Crystal & Symmetry & experimental value & Theory & V/N [Å3/atom] \\
\hline
FrBaF3 & Pnma & - & HSE06 & 25.6 \\
triclinic LiFe2TiO6 & #1 & - & r2SCAN & 9.8 \\
tetragonal KFeO2 & #122 & KFeO2 (Pbca): volume 15.55 Å³/atom (diffraction) & HSE06 & 15.9 \\
SmOI & P4/nmm & - & PBE & 28.2 \\
elpasolite Cs2NaBiF6 & - & volume 19.40 Å³/atom (diffraction) & HSE06 & 19.8 \\
orthorhombic RbNi(SeH)Se & #64 & - & r2SCAN+rVV10 & 21.8 \\
hexagonal YPt2In & #194 & - & r2SCAN & 20.2 \\
triclinic Sr4Ni11O25 & #2 & - & r2SCAN+rVV10 & 11.4 \\
cubic Ti4Ni9Ga3 & #221 & - & PBE & 12.6 \\
cubic BiSI & #216 & BiSI (Pnma): volume 29.62 Å³/atom (diffraction) & r2SCAN+rVV10 & 36.7 \\
Rb2KAu7 & P-3m1 & - & r2SCAN & 26.3 \\
α-MgCl2 & - & volume 21.88 Å³/atom (diffraction) & r2SCAN+rVV10 & 22.1 \\